Calculated properties

Sc6AlInN8 (P2); PET-OMAD-S (machine-learned potential); formation energy per atom -1.7 eV per atom
TaTi3O8 (Pmmm); optB86b-vdW (remark: doubtful: it includes the strain energy of another functional's geometry); formation energy per atom -3.2 eV per atom
Pb5Sn2S4Se3 (Imm2); r²SCAN; formation energy per atom -0.6 eV per atom
In2AlP3 (Cc); r2SCAN+D3(BJ) (remark: doubtful: it includes the strain energy of another functional's geometry); formation energy per atom -0.5 eV per atom
ordered Ta0.25Nb0.75C (R-3m); vdW-DF-cx (remark: doubtful: it includes the strain energy of another functional's geometry); formation energy per atom -0.7 eV per atom
beta-NaS (P63/mmc); LDA (remark: doubtful: it includes the strain energy of another functional's geometry); formation energy per atom -1.0 eV per atom [observed: formation enthalpy = -398 kJ/mol for Na2S2 (powder, 298.15 K, experimental value quoted from the National Bureau of Standards tables)]
TiO2-II (Pbcn); PBEsol; formation energy per atom -3.2 eV per atom [observed: TiO2 (phase not stated): formation enthalpy = -939.7 kJ/mol (298.15 K)]
Hg2MgZn5S4Te4 (P1); PBEsol; formation energy per atom -0.5 eV per atom